We ran r²SCAN-L on FeHfNiSi₂ in #119 and found that its average volume per atom is 13.3 Å3/atom.
We ran r²SCAN+D3(BJ) on AsBrTe in #12 and found that its average volume per atom is 28.6 Å3/atom.
When AgAuBa₄O₆ in #63 (at 20 GPa) is calculated with GGA-PBEsol, the average volume per atom is 14.9 Å3/atom.
We ran HSE12s on Pt₃Se₄ in #12 and found that its average volume per atom is 20.0 Å3/atom.
When Kr in P63/mmc is calculated with HSE06+D3 (remark: doubtful: two programs disagree under rev-vdW-DF2), the average volume per atom is 55.7 Å3/atom.
When GaNiO₆Sc₂ in #146 is calculated with GGA-PBEsol, the average volume per atom is 10.3 Å3/atom.
When AgErIn in #189 is calculated with SevenNet-l3i5 (machine-learned potential), the average volume per atom is 24.1 Å3/atom.
When thortveitite (O₇Sc₂Si₂) in #12 (at 2.5 GPa) is calculated with r²SCAN, the average volume per atom is 11.4 Å3/atom. In experiments on O7Sc2Si2 (C2/m) at ambient pressure, the volume is 11.47 Å³/atom (diffraction).